{"formula": "Sc6GeSe2S3", "sg": "C2/m", "case": "Hf substituting for Sc (site 2 of 2), 1 in 18", "xc": "rev-vdW-DF2", "remark": "doubtful: it includes the strain energy of another functional's geometry", "energy of substitution [eV]": 1.29}
{"formula": "trigonal B5CGa6Nb12", "sg": "P-31m, no. 162", "xc": "optB86b-vdW", "density of electronic states g(E) within roughly 0.4 eV on either side of the Fermi level [states/eV per atom]": 0.330}
{"formula": "2H-Ge", "measured": "Ge (P63/mmc): a = 3.986, c = 6.577 Å (nanostructure, synchrotron X-ray diffraction)", "xc": "PBEsol", "length of lattice vector a [angstrom]": 4.002, "c-axis lattice parameter [angstrom]": 6.598}
{"formula": "monoclinic ordered Sb2Se1.5Te1.5", "sg": "Cm, no. 8", "case": "2D sheet, 2 monolayers", "xc": "rev-vdW-DF2", "remark": "doubtful", "electron affinity [eV]": 4.98}
{"formula": "tetragonal Cl5K2Ni", "sg": "I4mm, no. 107", "xc": "r²SCAN", "average volume per atom [Å³/atom]": 27.4}
{"formula": "rhombohedral Al4MnNi2", "sg": "R-3m, no. 166", "xc": "PBEsol+DMFT", "largest screened d-shell local moment in the paramagnetic phase [Bohr magnetons]": 1.831, "maximum equal-time d-shell moment [Bohr magnetons]": 2.481}
{"formula": "tetragonal BaIn2Sb", "sg": "P4mm, no. 99", "case": "neutral antimony-on-indium antisite defect, periodic cell with 32 atoms", "xc": "PBEsol", "density of electronic states g(E) within roughly 0.4 eV on either side of the Fermi level [states/eV per atom]": 0.354}
{"formula": "monoclinic ordered Cd0.8Hg0.2S0.8Se0.2", "sg": "Cm, no. 8", "xc": "r2SCAN+rVV10", "E_form [eV atom⁻¹]": -0.70}
{"formula": "orthorhombic La2O5Sn", "sg": "Pbam, no. 55", "case": "bismuth dopant on a tin site, substituted fraction x = 1/4", "xc": "r²SCAN", "theoretical largest spacing between adjacent energy levels near the Fermi level [eV]": 1.766, "theoretical E_LUMO − E_HOMO [eV]": 0.025}
{"formula": "Pt5PbSi", "sg": "P4/mmm", "case": "As substituting for Si, 1 in 4", "xc": "r²SCAN", "energy of substitution [eV]": 1.74}
{"formula": "Sn2GeSiO8", "sg": "P2/m", "xc": "rigid-ion Morse (force field)", "average volume per atom [Å³/atom]": 10.4}
{"formula": "triclinic Ba6C8CoFe", "sg": "P-1, no. 2", "xc": "PET-OMat-S (machine-learned potential)", "shear modulus (VRH average) [GPa]": 16.05, "Hill-averaged Young's modulus [GPa]": 42.21, "maximum zone-centre phonon frequency ω_max of the modelled cell [cm-1]": 1614, "E_mix (ref. Ba3CoC4 and Ba3FeC4, both C2/m) [meV/atom]": 0.773, "isotropic Poisson ratio (VRH)": 0.315, "longitudinal acoustic velocity (polycrystalline average) [km/s]": 3.453}